crystal & space group & case & method & result & observed \\
\hline
titanium(IV) telluride & P63mc & - & r2SCAN+rVV10 & a-axis length 3.778 Å; unit-cell edge length c 13.57 Å; crystal density 6.000 g/cm³; average nearest-neighbor distance 2.769 Å & TiTe2 (P-3m1): density = 6.24 g/cm³ \\
C18H14O2S2 & P-1 & pressurized to 1 GPa & r2SCAN+D3(BJ) & a-axis length 3.686 Å; lattice parameter b 9.685 Å; unit-cell edge length c 10.40 Å; crystal density 1.577 g/cm³; average nearest-neighbor distance 1.165 Å; smallest first-neighbour distance of hydrogen 1.081 Å & - \\
B5PAs3Sb & R3m & -1% equibiaxial strain in (0001) & r²SCAN & a-axis length 3.387 Å; unit-cell edge length c 42.04 Å; crystal density 5.149 g/cm³; average nearest-neighbor distance 2.046 Å; smallest first-neighbour distance of phosphorus 1.952 Å; maximum distance from P to its first-shell neighbors 2.051 Å & - \\
CaGa4O7 & C2/c & uniaxially strained by +0.5% along [010] & r²SCAN & a-axis length 13.12 Å; lattice parameter b 9.193 Å; unit-cell edge length c 5.630 Å; crystal density 4.359 g/cm³; average nearest-neighbor distance 1.874 Å; smallest first-neighbour distance of gallium 1.811 Å & - \\
C6H9N3S2 & P21 & pressurized to 0.5 GPa & rVV10 & a-axis length 5.984 Å; lattice parameter b 7.101 Å; unit-cell edge length c 10.24 Å; crystal density 1.430 g/cm³; average nearest-neighbor distance 1.186 Å; smallest first-neighbour distance of carbon 1.084 Å & - \\
C6H28N6S6Sn2 & P-1 & - & GGA-PBEsol & a-axis length 8.864 Å; lattice parameter b 10.63 Å; unit-cell edge length c 12.10 Å; crystal density 1.942 g/cm³; average nearest-neighbor distance 1.279 Å & - \\
Mo4Co2CuNi & Pmm2 & - & r²SCAN & a-axis length 2.621 Å; lattice parameter b 4.253 Å; unit-cell edge length c 18.52 Å; crystal density 10.04 g/cm³; average nearest-neighbor distance 2.584 Å & - \\
diarsenic triselenide & C2/m & uniaxially strained by +1% along [010] & HSE06+D3 & a-axis length 13.73 Å; lattice parameter b 3.742 Å; unit-cell edge length c 9.456 Å; crystal density 5.308 g/cm³; average nearest-neighbor distance 2.460 Å; smallest first-neighbour distance of selenium 2.403 Å & As2Se3 (C2/m): a = 13.37, b = 3.73, c = 9.31 Å (powder, diffraction, on the paper's own axes); unstrained As2Se3 (amorphous): density = 4.63 g/cm³ \\
Ta7Co6 & R-3m & at 1.5 GPa & r²SCAN & a-axis length 4.925 Å; unit-cell edge length c 25.99 Å; crystal density 14.79 g/cm³; average nearest-neighbor distance 2.534 Å; smallest first-neighbour distance of cobalt 2.405 Å; maximum distance from Co to its first-shell neighbors 3.000 Å & - \\
Y3P2Bi & P-3m1 & pressurized to 1 GPa & r²SCAN & a-axis length 4.102 Å; unit-cell edge length c 20.71 Å; crystal density 5.918 g/cm³; average nearest-neighbor distance 2.880 Å; smallest first-neighbour distance of phosphorus 2.819 Å; maximum distance from P to its first-shell neighbors 2.878 Å & - \\
RuCoNiSi6 & Imm2 & pressurized to 9 GPa & r²SCAN & a-axis length 3.720 Å; lattice parameter b 5.493 Å; unit-cell edge length c 11.30 Å; crystal density 5.572 g/cm³; average nearest-neighbor distance 2.287 Å; smallest first-neighbour distance of silicon 2.269 Å & - \\
IrNi3Cu4 & I4/mmm & at 15 GPa & GGA-PBEsol & a-axis length 3.493 Å; unit-cell edge length c 14.01 Å; crystal density 12.09 g/cm³; average nearest-neighbor distance 2.433 Å; Ir-site bond length averaged over the 12 nearest neighbours 2.506 Å & - \\
In3Ga5Se5S3 & P3m1 & +1.5% equibiaxial strain in (0001) & r2SCAN+D3(BJ) & a-axis length 3.847 Å; unit-cell edge length c 32.00 Å; crystal density 4.794 g/cm³; average nearest-neighbor distance 2.489 Å; smallest first-neighbour distance of indium 2.515 Å; maximum distance from In to its first-shell neighbors 2.789 Å & - \\
Tl2PbBr4 & C2/m & -1.2% uniaxial strain along [100] & HSE & a-axis length 14.79 Å; lattice parameter b 4.409 Å; unit-cell edge length c 9.427 Å; crystal density 5.835 g/cm³; average nearest-neighbor distance 3.115 Å; smallest first-neighbour distance of bromine 3.001 Å & - \\
BaY2N2 & I4/mmm & - & r²SCAN & a-axis length 4.437 Å; unit-cell edge length c 11.49 Å; crystal density 5.040 g/cm³; average nearest-neighbor distance 2.570 Å & - \\
L10 FeNi & - & - & GGA-PBEsol & a-axis length 2.466 Å; unit-cell edge length c 3.533 Å; crystal density 8.852 g/cm³; average nearest-neighbor distance 2.466 Å; smallest first-neighbour distance of iron 2.466 Å; maximum distance from Fe to its first-shell neighbors 2.482 Å & a = 2.533, c = 3.582 Å (diffraction); FeNi (tetrataenite, P4/mmm): density = 8.28 g/cm³ \\
CsScS2 & P63/mmc & pressurized to 2 GPa & HSE & a-axis length 3.827 Å; unit-cell edge length c 15.66 Å; crystal density 4.044 g/cm³; average nearest-neighbor distance 2.794 Å; smallest first-neighbour distance of cesium 3.366 Å; maximum distance from Cs to its first-shell neighbors 3.366 Å & - \\
HfZrTaSe6 & P3m1 & +1% biaxial strain in the (0001) plane & r2SCAN+D3(BJ) & a-axis length 3.710 Å; unit-cell edge length c 18.51 Å; crystal density 6.959 g/cm³; average nearest-neighbor distance 2.655 Å; smallest first-neighbour distance of zirconium 2.674 Å; maximum distance from Zr to its first-shell neighbors 2.676 Å & - \\
Mg2LaTaO6 & R-3 & pressurized to 2.5 GPa & r²SCAN & a-axis length 5.546 Å; unit-cell edge length c 14.25 Å; crystal density 6.097 g/cm³; average nearest-neighbor distance 2.037 Å; smallest first-neighbour distance of lanthanum 2.403 Å; maximum distance from La to its first-shell neighbors 2.403 Å & - \\
MgHg3S4 & R3m & - & r²SCAN & a-axis length 4.153 Å; unit-cell edge length c 40.53 Å; crystal density 6.206 g/cm³; average nearest-neighbor distance 2.524 Å; smallest first-neighbour distance of sulfur 2.447 Å; maximum distance from S to its first-shell neighbors 2.574 Å & - \\
Fe3Ir & P4/mmm & +1.2% equibiaxial strain in (001) & GGA-PBEsol & a-axis length 4.172 Å; unit-cell edge length c 2.845 Å; crystal density 12.06 g/cm³; average nearest-neighbor distance 2.525 Å; smallest first-neighbour distance of iron 2.525 Å; maximum distance from Fe to its first-shell neighbors 2.525 Å & - \\
RbTe & Pbam & uniaxially strained by +2.4% along [100] & GGA-PBEsol & a-axis length 5.865 Å; lattice parameter b 10.87 Å; unit-cell edge length c 4.833 Å; crystal density 4.595 g/cm³; average nearest-neighbor distance 3.201 Å; smallest first-neighbour distance of rubidium 3.564 Å & RbTe (Pbam): a = 11.151, b = 5.854, c = 4.821 Å (Rietveld refinement of powder diffraction data, on the paper's own axes) \\
orthorhombic BaSi2 & Pnma & - & r²SCAN & a-axis length 9.048 Å; lattice parameter b 6.751 Å; unit-cell edge length c 11.60 Å; crystal density 3.627 g/cm³; average nearest-neighbor distance 2.732 Å & a = 8.92, b = 6.75, c = 11.57 Å (diffraction, on the paper's own axes), density = 3.68 g/cm³ (orthorhombic BaSi2 type) \\
YHf2Al4 & I4/mmm & +0.8% biaxial strain in the (001) plane & r²SCAN & a-axis length 7.045 Å; unit-cell edge length c 5.718 Å; crystal density 6.480 g/cm³; average nearest-neighbor distance 2.810 Å; smallest first-neighbour distance of yttrium 3.056 Å; maximum distance from Y to its first-shell neighbors 3.056 Å & - \\